First-principles data

## Sn2ZnO3 (C2/m)
HSE06@PBE results
computed smallest direct gap: 2.404 eV

## MoSSe, 2D form
LDA results
remark: doubtful
hole mass (harmonic mean over directions): 0.592 m_e

## BN (Fmm2, No. 42), 2D form, layer number N = 1
LDA results
cleavage energy: 0.31 J/m²

## SSeTe₂Ti₂, 2D form
LDA results
remark: doubtful: the cell and its end members may not have kept one structure
energy of mixing from Ti2SSe3 and Ti2STe3 as such sheets: 3.088 meV/atom

## intermetallic CoRuCu₂Al₈ (I4/mmm, No. 139)
TPSS results
remark: doubtful: it includes the strain energy of another functional's geometry
formation energy: -0.19 eV per atom

## 3R-MoTe₂ (R3m, No. 160), 2D form, 2 layers thick
PW91 results
computed smallest direct gap: 1.022 eV
observed: bulk MoTe2 (P63/mmc): smallest direct gap 1.03 eV (room-temperature photoluminescence)

## In₂SeTe (P4/mmm, No. 123)
GGA-PBE results
formation energy: -0.34 eV per atom

## MnP-type NiSi (Pnma), (001) surface, 8.2 Å film
LDA results
mean distance to the nearest neighbour: 2.238 Å
distance between the film's outermost nuclei: 6.712 Å
shortest distance between two atoms: 2.202 Å

## Cd₂In₃GaS₈ (cadmium indium gallium sulfide) (C2, No. 5)
LDA results
mean electron effective mass: 0.18 electron masses

## HfTa₂Nb₃N₆ (hafnium tantalum niobium nitride) (Pm, No. 6), neutral N vacancy (next to 3 Nb and 3 Ta), supercell size: 24 atoms
r²SCAN results
density of states within about 0.4 eV of the Fermi level: 0.287 states/eV per atom

## intermetallic Fe₃Co₂ (Fmmm, No. 69)
r²SCAN results
density of states within about 0.2 eV of the Fermi level: 0.612 states/eV per atom
spin polarisation near the Fermi level: -58.02 %
largest spin moment on one atom: 2.679 μB

## ZrCuSi₂ (zirconium copper silicide) (P4/nmm, No. 129), (100) face, 7.3 Å slab
GGA-PBEsol results
surface energy: 2.13 J/m²

## Ge₅P₆Si (Cm, No. 8), 2D form, layer number N = 1
LDA results
electron affinity: 4.18 eV

## PbSSnTe (R3m, No. 160), (11-20) face, 11.0 Å slab
GGA-PBE results
mean distance to the nearest neighbour: 2.766 Å
distance between the film's outermost nuclei: 8.948 Å
shortest distance between two atoms: 2.632 Å

## MgP₂Si (Pna2₁, No. 33), (010) face, 12.1 Å slab
HSE06@PBE results
ionization potential: 6.12 eV

## GeO₄Si (Pc, No. 7), (010) face, 21.2 Å slab
GGA-PBEsol results
mean distance to the nearest neighbour: 1.653 Å
distance between the film's outermost nuclei: 20.55 Å
shortest distance between two atoms: 1.619 Å